Computed values

r²SCANh predicts that monoclinic SrAl2O4 has a ΔHf of -3.35 eV/atom. In experiments on it, the formation enthalpy is -2325 kJ/mol (298 K, Barin's thermochemical tables).
r²SCAN+rVV10 predicts that Pb6Se5 (C2/m, #12) has a ΔHf of -0.50 eV/atom.